{"formula": "Cu2O", "sg": "Pn-3m", "case": "+2.4% biaxial strain in the (110) plane", "xc": "r²SCAN", "remark": "without LO-TO splitting", "highest Γ-point phonon frequency [cm^-1]": 650, "experiment": "unstrained Cu2O (cuprite, Pn-3m): highest zone-centre phonon = 605 cm⁻¹ (single crystal, infrared reflectance with Kramers-Kronig transformation)"}
{"formula": "monoclinic La₂YLuO₆", "sg": "Pm, No. 6", "xc": "GGA-PBE", "ρ [g/cm3]": 7.043, "angle between the a and c axes of the conventional cell [degrees]": 91.68}
{"formula": "AuSn2", "sg": "Pbca", "case": "+1.5% biaxial strain in the (001) plane", "xc": "GGA-PBE", "unit-cell parameter a [angstrom]": 7.157, "lattice parameter b [angstrom]": 7.268, "c-axis lattice parameter [angstrom]": 11.93, "ρ [g/cm3]": 9.298, "average nearest-neighbor distance [angstrom]": 2.815, "min. Au–1NN distance [angstrom]": 2.814, "experiment": "AuSn2 (Pbca): a = 6.909, b = 7.037, c = 11.789 Å (diffraction, on the paper's own axes); unstrained AuSn2 (ε, orthorhombic, Pbca): density = 10.07 g/cm³"}
{"formula": "cubic cesium lead fluoride", "xc": "LDA", "unit-cell parameter a [angstrom]": 4.718, "ρ [g/cm3]": 6.281, "average nearest-neighbor distance [angstrom]": 2.554, "min. F–1NN distance [angstrom]": 2.359, "longest F bond length in the first coordination shell [angstrom]": 2.359, "experiment": "a = 4.8 Å (diffraction), density = 6 g/cm³"}
{"formula": "monoclinic YLuSi₂O₇", "sg": "C2, No. 5", "case": "(001) biaxial strain, ε = +0.8%", "xc": "HSE06@PBE", "calculated minimum direct band gap [eV]": 6.439}
{"formula": "D022 VAl3", "sg": "I4/mmm", "xc": "GGA-PBEsol", "N(E) within ~0.2 eV of E_F [states/eV per atom]": 0.252, "average v_F [10⁵ m/s]": 2.004}
{"formula": "cubic ZrTi", "sg": "Pm3̄m, No. 221", "xc": "PET-OMat-S (machine-learned potential)", "remark": "without LO-TO splitting", "highest Γ-point phonon frequency [cm^-1]": 197}
{"formula": "rutile-type ruthenium dioxide", "case": "under an applied pressure of 6 GPa", "xc": "LDA", "atomic volume [Å³/atom]": 9.9, "experiment": "RuO2 (P42/mnm) at ambient pressure: volume = 10.45 Å³/atom (diffraction)"}
{"formula": "ScGaAl2N4", "sg": "Cm", "case": "at 2.5 GPa", "xc": "GGA-PBE", "unit-cell parameter a [angstrom]": 11.80, "lattice parameter b [angstrom]": 3.229, "c-axis lattice parameter [angstrom]": 5.593, "ρ [g/cm3]": 3.976, "average nearest-neighbor distance [angstrom]": 1.926, "min. Al–1NN distance [angstrom]": 1.880}
{"formula": "trigonal Na₃Li₃P₂", "sg": "P3m1, No. 156", "xc": "PET-MAD-S 1.6 (machine-learned potential)", "atomic volume [Å³/atom]": 19.1}
{"formula": "rhombohedral Co₄GeSi₃", "sg": "R3, No. 146", "xc": "GGA-PBEsol", "unit-cell parameter a [angstrom]": 6.271, "c-axis lattice parameter [angstrom]": 7.732, "ρ [g/cm3]": 7.428, "average nearest-neighbor distance [angstrom]": 2.320, "min. Ge–1NN distance [angstrom]": 2.353, "longest Ge bond length in the first coordination shell [angstrom]": 2.762}
{"formula": "Ti2ZrSnO8", "sg": "I-4", "case": "-1.2% uniaxial strain along [001]", "xc": "GGA-PBEsol", "atomic volume [Å³/atom]": 10.6}
{"formula": "orthorhombic BaSnZr₂O₆", "sg": "Pmm2, No. 25", "xc": "WC", "formation energy per atom [eV per atom]": -3.12}
{"formula": "Ag6MnV2F18", "sg": "P-1", "xc": "PBE+U", "unit-cell parameter a [angstrom]": 4.985, "lattice parameter b [angstrom]": 9.842, "c-axis lattice parameter [angstrom]": 10.03}
{"formula": "wurtzite ZnTe", "sg": "P63mc", "xc": "r²SCAN", "remark": "doubtful; without LO-TO splitting", "highest Γ-point phonon frequency [cm^-1]": 180, "experiment": "ZnTe (zinc blende, F-43m): highest zone-centre phonon = 177 cm⁻¹ (single crystal, 300 K, off-resonance Raman)"}
{"formula": "cubic Zr₃Sn", "sg": "Fm3̄m, No. 225", "case": "uniaxial [111] strain of +3%", "xc": "PBE+SOC", "N(E) within ~0.2 eV of E_F [states/eV per atom]": 1.469, "average v_F [10⁵ m/s]": 2.129}